{"formula": "CaAl2HfO6", "sg": "Imm2", "xc": "PBE", "hole mass (harmonic mean over directions) [m_e]": 1.186}
{"formula": "BiCuSeO", "sg": "P4/nmm, no. 129", "case": "-3% (110) biaxial strain", "xc": "PET-OMat-S (machine-learned potential)", "volume [Å³ per atom]": 17.1}
{"formula": "GeSSe", "sg": "P3m1, no. 156", "xc": "PET-OMAD-S+D3(BJ) (machine-learned potential)", "elastic constant C44 [GPa]": 13.50}
{"formula": "NaAgO", "sg": "F-43m, no. 216", "xc": "SevenNet-0 (machine-learned potential)", "volume [Å³ per atom]": 15.5, "experimental value": "NaAgO (I-4m2): volume = 17.37 Å³/atom (diffraction)"}
{"formula": "W2Mo2S7Se", "sg": "P3m1, no. 156", "case": "-1.5% (0001) biaxial strain", "xc": "PBE+D3(BJ)", "hole mass (harmonic mean over directions) [m_e]": 0.933, "energy relative to the unstrained cell [meV/atom]": 7.683, "mean in-plane stress, positive in tension [GPa]": -4.556}
{"formula": "In2Ga2AlAs5", "sg": "C2", "xc": "PBEsol+D3(BJ)", "remark": "doubtful: it includes the strain energy of another functional's geometry", "formation energy [eV per atom]": -0.22}
{"formula": "ZB GaAs", "xc": "GFN1-xTB (tight binding)", "volume [Å³ per atom]": 24.1, "experimental value": "volume = 22.59 Å³/atom (diffraction)"}
{"formula": "BiGaSe2Te", "sg": "P3m1, no. 156", "case": "under 1.5 GPa", "xc": "MS2", "computed band gap [eV]": 0.00}
{"formula": "FeTaP2I2", "sg": "P-6m2", "xc": "PBE+D3(BJ)", "formation energy [eV per atom]": -0.13}
{"formula": "wurtzite AlN", "sg": "P63mc, no. 186", "case": "-2.4% (0001) biaxial strain", "xc": "SevenNet-l3i5 (machine-learned potential)", "remark": "without LO-TO splitting", "highest zone-center phonon frequency [cm⁻¹]": 750, "experimental value": "AlN (F-43m): highest zone-centre phonon = 646 cm⁻¹ (film, infrared spectroscopic ellipsometry)"}
{"formula": "wurtzite BP", "sg": "P63mc, no. 186", "xc": "r2SCAN", "hole mass (harmonic mean over directions) [m_e]": 0.342, "shear modulus (Hill average) [GPa]": 175.9, "Young's modulus (Hill average) [GPa]": 392.7, "elastic constant C11 [GPa]": 430.5, "elastic constant C12 [GPa]": 57.00, "experimental value": "BP (F-43m): shear modulus = 136 GPa, Young's modulus = 362 GPa (polycrystal, nanoindentation)"}
{"formula": "1T-PtSe2", "sg": "P-3m1", "xc": "LDA", "remark": "without LO-TO splitting", "highest zone-center phonon frequency [cm⁻¹]": 221}